Compound; Space group; System; experimental value; Functional; Average volume per atom [Å³/atom]
delta-TiN; -; -; volume 9.49 Å³/atom (diffraction); LDA; 9
In2TeSe; Cm; -0.8% uniaxial strain along [100]; -; MACE-MPA-0+D3(BJ) (machine-learned potential); 33